* colquiriite-type LiSAF: DFT-LDA cell parameter a 4.968 Å, cell length c 10.109 Å; vs lab value: a = 5.084, c = 10.21 Å (LiCaAlF6 type)
* tetragonal copper iron sulfide [I-42d]: vdW-DF3-opt2 (remark: without LO-TO splitting) highest optical phonon frequency at Γ 374 cm-1
* cubic LaPdBi [F-43m]: GGA-PBEsol K_0 80 GPa
* Rb2CuCl4 [Cmce]: vdW-DF2 K_0 18 GPa
* Rb3Sb2Br9 [P-3m1]: B3LYP calculated band-gap energy 3.11 eV; vs lab value: optical gap = 2.48 eV
* antifluorite potassium selenide [Fm-3m]: LAK cell parameter a 7.660 Å; vs lab value: a = 7.68 Å (fluorite, X-ray diffraction)
* L12 uranium trialuminide: revTPSS enthalpy of formation -0.12 eV per atom; vs lab value: formation enthalpy = -108 kJ/mol (L12, 298 K)
* D03-ordered triiron aluminide: r2SCAN+D3 average volume per atom 11.9 Å^3/atom
* TiAu2 [I4/mmm]: vdW-DF2 enthalpy of formation -0.38 eV per atom
* tetragonal cerium tetraboride [P4/mbm]: HSEsol average volume per atom 10.6 Å^3/atom; vs lab value: volume = 10.62 Å³/atom (diffraction)
* orthorhombic Cs2CdSn3Se8 [P212121]: HSE06+D3 calculated band-gap energy 1.97 eV; vs lab value: band gap = 2.16 eV (orthorhombic)
* α-lithium metaborate: r2SCANh calculated minimum vertical gap between the valence and conduction bands 7.18 eV; vs lab value: optical gap = 7.56 eV (vacuum-UV transmission cutoff)
* orthorhombic nickel sulfate [Cmcm]: r2SCAN+D4 enthalpy of formation -1.45 eV per atom; vs lab value: formation enthalpy = -873 kJ/mol, or -1.51 eV/atom (orthorhombic, 298 K)
* hexagonal CeNi2Al3 [P6/mmm]: PBE+D3 enthalpy of formation -0.59 eV per atom
* KIn(TeO3)2 [Pnma]: vdW-DF-cx average volume per atom 15.7 Å^3/atom; vs lab value: volume = 16.01 Å³/atom (298 K, diffraction)
* Y3Ga5O12 [Ia-3d]: PBE0 elastic tensor component C33 287 GPa, elastic tensor component C44 95.4 GPa, elastic tensor component C66 95.4 GPa; vs lab value: C44 = 95.5 GPa (garnet, single crystal, 300 K)